Within PET-OMat-S (machine-learned potential), ScAlS2Se (#10) is found to have an enthalpy of formation of -1.2 eV/atom.
Cs3BrI2 (#12) was studied in PET-OMAD-S (machine-learned potential), where its enthalpy of formation equals -1.7 eV/atom.
Within r2SCAN meta-GGA, ordered Hf0.5Ti0.5O2 (#31) (remark: doubtful: it includes the strain energy of another functional's geometry) is found to have an enthalpy of formation of -3.6 eV/atom. When HfTiO4 (orthorhombic alpha-PbO2 type, disordered, Pbcn) is measured, the formation enthalpy is -2034 kJ/mol, or -3.513 eV/atom (powder, 298 K, oxide-melt solution calorimetry with tabulated oxide enthalpies).
Within PET-OMat-S (machine-learned potential), Ge2Ga2Te5 (#164) is found to have an enthalpy of formation of -0.1 eV/atom.
Within WC, Ga3AlAs3Sb (Pmm2) (remark: doubtful: it includes the strain energy of another functional's geometry) is found to have an enthalpy of formation of -0.3 eV/atom.
A 2D form of indium telluride In2Te3 was studied in PET-OMAD-S (machine-learned potential), where its enthalpy of formation equals -0.2 eV/atom.
Within DFT-LDA, CSi2O6 (#21) is found to have an enthalpy of formation of -2.4 eV/atom.
Within PET-OMat-S (machine-learned potential), the lead mercury sulfide Pb2HgS3 (#71) is found to have an enthalpy of formation of -0.3 eV/atom.